Simulation summary

At the DFT-r2SCAN level, NaCl-type SeY shows a ρ of 5.84 g/cm³, an energy above the convex hull of competing phases of -25 meV atom⁻¹, an atomization energy per atom of 5.34 eV/atom and an electronic density of states at the Fermi level N(EF) of 0.50 per eV per atom. According to DFT-HSE06, MgSe [#194] has a calculated bandgap of 2.93 eV. Experimentally, MgSe (zinc blende, F-43m) has a band gap of 4.05 eV (300 K). According to derived from the study of a defect (r2SCAN, against HSE06's band edges), and from the study of self-trapping (r2SCAN, with the carrier's self-interaction removed), Zn2SiO4 [R-3] has an energy cost of replacing a hole with a proton of -1.46 eV. According to r2SCAN+rVV10, BiMg2O6P [#63] has a V/N of 12.1 Å^3/atom. Measurements on BiMg2O6P (Pnma) find a volume of 12.25 Å³/atom (diffraction). At the DFT-r2SCAN level, a neutral missing oxygen atom in Bi4O12Ti3 [#220] (O-rich) shows a formation energy E_f of 4.63 eV. At the DFT-r2SCAN level, Ag2Al6Au2Cu6Ni3 [#139] shows a heat of formation of -0.33 eV/atom. At the the study of a defect in HSE06 (with r2SCAN's lattice and size correction) level, hydrogen at an interstitial site in Ge3OSi [#143] shows a donor level below the CBM (HSE06) of 0.29 eV and a HSE06 ionization energy of the deepest defect level, measured from the nearer band edge of 0.29 eV. At the DFT-r2SCAN level, Cu6Ga6Y [#71] shows a shear modulus of 72 GPa and a modulus of elasticity of 179 GPa. At the r2SCAN+rVV10 level, Sc3RhS6 [F222] shows a shear modulus of 39 GPa and a modulus of elasticity of 98 GPa. According to DFT-r2SCAN, Ta2O5 [C2/m] has a bulk elastic modulus of 118 GPa. At the DFT-r2SCAN level, Cu2Pt7Zn11 [#123] shows a shear modulus of 60 GPa and a modulus of elasticity of 161 GPa. At the DFT-r2SCAN level, GdCu8Cd3AlSn3Se4S12 [Pm] (remark: the magnetic order is undecided) shows a max. atomic moment of 6.95 μB, a μ_0M_s of 0.12 T and an energy of the lowest non-ferromagnetic order relative to the ferromagnetic state of -1 meV per magnetic atom. According to DFT-r2SCAN, Pd4Sc3Y4 [#36] has a max. atomic moment of 0.17 μB, a μ_0M_s of 0.07 T and an absolute DOS spin polarization at EF of 21 %. According to DFT-r2SCAN, HoOPZn [#186] has a ρ of 7.09 g/cm³ and an energy above the convex hull of competing phases of 13 meV atom⁻¹. According to r2SCAN+rVV10, HfO6Pb2 [#60] has a shear modulus of 57 GPa and a modulus of elasticity of 152 GPa. According to DFT-r2SCAN, NiPb2 [I4/mcm] has a V/N of 21.6 Å^3/atom. According to DFT-HSE06, austinite (AsCaHO5Zn) has a calculated bandgap of 4.87 eV. At the r2SCAN+rVV10 level, Cs2F6Te [#225] shows a heat of formation of -2.63 eV/atom. At the DFT-r2SCAN level, a (20-21)-oriented CuGa3Nd2 surface [#191] shows a surface energy of 1.07 J m⁻². According to DFT-r2SCAN, BaC12O8Zr16 [#166] has a specific surface energy of the easiest face in its most favourable termination of 0.43 J m⁻² and a Φ (lowest-energy face, lowest-energy termination) of 1.52 eV. At the r2SCAN+rVV10 level, a (010)-oriented HInOS surface [#36] shows a semi-local DFT ionization potential (IP) of 5.07 eV and a semi-local DFT electron affinity (EA) of 3.78 eV. According to a learned potential, on slabs that it relaxed and DFT didn't, Co2Fe4GaSb2 [#63] has a Wulff-averaged surface energy from slabs optimized by a machine learning interatomic potential without DFT relaxation of 1.24 J m⁻², a percentage area of the dominant form in the equilibrium habit, from slabs optimised with a machine-learned interatomic potential and not DFT of 41 %, a flatness of the equilibrium crystal shape from slabs relaxed with a machine-learning potential rather than DFT of 1.03, a Wulff shape elongation (MLIP-relaxed slabs, no DFT relaxation) of 1.47 and a Wulff particle sphericity Ψ (surface slabs relaxed by a machine-learning force field, not DFT) of 0.92. At the DFT-r2SCAN level, BrI4KSn2 [#14] shows a net magnetization of 0.00 μB per atom. According to r2SCAN+D4, O15S2Te3 [#2] has a ρ of 4.61 g/cm³ and an energy above the convex hull of competing phases of 43 meV atom⁻¹.